Calculated properties

At the PBEsol level, Rh$_3$Ti$_2$ [#71] shows a D$_{calc}$ of 9.334 g/cm3, a mean nearest-neighbor separation of 2.551 Å, an a of 3.084 Å, a unit cell dimension b of 3.128 Å, a lattice parameter c of 14.92 Å and an average Ti-site bond length (12 nearest neighbors) of 2.771 Å. According to PBEsol, BeMgGe$_2$P$_4$ [#82] (remark: doubtful) has an ε$_s$ of 12.5. According to WC, EuMgBi2 [I4/mmm] has a highest spin moment of any atom of 6.750 μB. At the PET-OMAD-S (machine-learned potential) level, Hg$_2$CdZn$_2$Se$_2$Te$_3$ [#1] (ordered P1 structure with 59% unlike-atom pairs) shows a G$_H$ of 16.78 GPa, a Young's modulus (Voigt–Reuss–Hill average) of 44.98 GPa, a max. Γ phonon freq. (computed cell) of 203.5 1/cm, an E$_{rel}$ (reference: Cm ordering, 54% unlike pairs) of 0.338 meV per atom, a ν (Hill average) of 0.341 and a v$_L$ (polycrystal) of 3.216 km s⁻¹. According to r2SCAN, Fe$_2$Y$_4$Cd$_3$ [#10] has a near-Fermi-level density of states (DOS, window half-width ≈ 0.2 eV) of 0.692 states/eV per atom, a spin polarization ratio near the Fermi energy of -11.00 %, a G$_H$ of 27.27 GPa, a Young's modulus (Voigt–Reuss–Hill average) of 70.71 GPa, a highest spin moment of any atom of 2.328 μB and a ν (Hill average) of 0.296. According to HSE06, TiCu$_2$Ag$_2$S$_4$ [#121] has a theoretical smallest direct gap of 2.845 eV. At the TASK level, ZnNa$_2$SiSe$_4$ [#82] (P = 6 GPa) shows a reciprocal of the direction-averaged inverse hole effective mass of 0.589 mₑ. At the r2SCAN level, Au$_5$Mn [#65] shows a volume per atom of 17.2 Å³ per atom. At the LDA level, SnNiCo$_2$ [#123] shows a near-Fermi-level density of states (DOS, window half-width ≈ 0.2 eV) of 1.342 states/eV per atom, an avg. Fermi velocity v$_F$ of 1.611 10⁵ m/s, a spin polarization ratio near the Fermi energy of -63.64 % and a highest spin moment of any atom of 0.925 μB. At the GW (G₀W₀@HSE06) level, GaSrSiH [#156] shows a theoretical smallest direct gap of 1.877 eV. According to r2SCAN, MnGe3SSe3 [Cm] (remark: not the ground state) has a lowest zone-center optical phonon frequency (negative if imaginary) of -58.67 1/cm. According to PET-OMat-S (machine-learned potential), La4BiAs2Te [P2/m] has a volume per atom of 32.4 Å³ per atom. According to HSE06, SnSbF$_5$ [#1] has a theoretical smallest direct gap of 4.906 eV. At the LDA level, SnSi$_5$C$_6$ [#115] (remark: doubtful) shows a m$_e$* of 0.29 mₑ. According to r2SCAN, Pt2BiSbAs2 [P21] has a near-Fermi-level density of states (DOS, window half-width ≈ 0.4 eV) of 0.161 states/eV per atom. According to r2SCAN, IrCoNb$_2$ [#31] (under biaxial strain of -1.5% in the (010) plane) has a near-Fermi-level density of states (DOS, window half-width ≈ 0.2 eV) of 0.617 states/eV per atom, a strain energy of 1.124 meV per atom and a direction-averaged in-plane stress σ$_{ip}$ (positive for tension) of -0.380 GPa. At the r2SCAN+rVV10 level, TiCoIrCu [P4222] (remark: doubtful: it includes the strain energy of another functional's geometry) shows a ΔE$_f$ of -0.30 eV per atom. At the r2SCAN level, Al$_7$As$_5$Sb$_2$ [#160] shows a m$_e$* of 0.34 mₑ. At the HSE06 level, In2PdHg2Cl8 [C2/m] (remark: doubtful: it includes the strain energy of another functional's geometry) shows a ΔE$_f$ of -0.77 eV per atom. In experiments on unstrained In2BaO4 (monoclinic, P21/c), the band gap is 2.8 eV (powder, diffuse reflectance). According to TASK, In$_2$BaO$_4$ [#139] (constrained to the SrIn$_2$O$_4$ lattice) has a theoretical E$_{gap}$ of 2.08 eV. According to r2SCAN, La2CoNiCu2Si4 [P4mm] (+1.5% biaxial strain in the (110) plane) has an a of 4.121 Å, a lattice parameter c of 9.853 Å, a D$_{calc}$ of 6.304 g/cm3, a mean nearest-neighbor separation of 2.532 Å, a shortest Cu nearest-neighbour distance of 2.458 Å and a longest Cu bond length in the first coordination shell of 2.487 Å. According to rev-vdW-DF2, Nb2Se [P4/nmm] (-1% biaxial strain in the (001) plane) has a theoretical E$_{gap}$ of 0.00 eV. According to SevenNet-l3i5 (machine-learned potential), Zn$_2$Hg$_2$CdS$_5$ [#160] (remark: without LO-TO splitting) has a top zone-centre optical mode of 308 1/cm. According to DD-r2SCANH, AgRb$_5$O$_2$S [#123] has a theoretical E$_{gap}$ of 3.83 eV.